* NbO2I [No. 62]: r2SCAN+rVV10 volume per atom 19.3 A^3/atom
* cesium hexachlorogermanate [No. 225]: r2SCAN+rVV10, averaged at 300 K avg. mh* 2.72 m0
* SrGa2B2O7 [Cmcm]: r2SCAN meta-GGA volume per atom 11.7 A^3/atom [measured: volume = 11.67 Å³/atom (diffraction)]
* Hg4Hf4N3 [No. 187]: r2SCAN meta-GGA ΔHf -1.00 eV atom⁻¹